Calculated properties

According to PBE+D3(BJ), BiIn2SbTe6 in R3m (+2% biaxial strain in the (001) plane) has a volume of 31.8 Å³ per atom.
According to PET-MAD-S 1.6 (machine-learned potential), cubic BiNaCs2I6 in Fm-3m (-0.75% (111) biaxial strain) has an energy relative to the unstrained cell of 0.323 meV/atom and a mean in-plane stress, positive in tension of -0.160 GPa.
At the DFT-PBEsol level, orthorhombic titanium monoselenide in Pnma shows a density of states within about 0.4 eV of the Fermi level of 0.617 states/eV per atom.
At the DFT-PBEsol level, rhodochrosite (MnCO3) in R-3c (-1% uniaxial strain along [11-20]) shows a mean transverse strain of 0.369 %.
At the DFT (r2SCAN) level, C15 HfW2 in Fd-3m shows a volume of 18.2 Å³ per atom. As measured, it has a volume of 18.23 Å³/atom (diffraction).
At the rigid-ion Morse (force field) level, cubic ZnMg3O4 in Pm-3m ((001) plane strained biaxially by +2%, remaining dimensions unchanged) shows a lowest optical phonon at the zone centre (negative if imaginary) of 159.4 cm⁻¹.
At the TPSS level, AgAu3O2 in R-3m (+1.5% biaxial strain in the (0001) plane) shows a mean electron mass of 0.85 electron masses.
According to DFT-PBEsol, BaSnP2O8 in P-3m1 (remark: doubtful) has a hole mass (harmonic mean over directions) of 1.485 m_e.
According to GFN1-xTB (tight binding), PbSi11 in P3m1 has an elastic constant C33 of 132.8 GPa, an elastic constant C44 of 27.50 GPa, a Poisson's ratio (Hill average) of 0.302, a longitudinal speed of sound in a polycrystal of 6.093 km/s, a transverse speed of sound in a polycrystal of 3.246 km/s and an elastic Debye temperature of 377.7 K.
According to DFT (LDA), tetragonal YSc4N5 in I4/mmm (-1% uniaxial deformation along [001]) has a density of states within about 0.2 eV of the Fermi level of 0.030 states/eV per atom.
At the hybrid DFT (HSE06) level, a 2D sheet of Ni2CdCl6 shows an ionization potential of 8.20 eV.
According to DFT (LDA), Fe7Mo in P-6m2 (at 4 GPa) has a density of states within about 0.2 eV of the Fermi level of 1.145 states/eV per atom.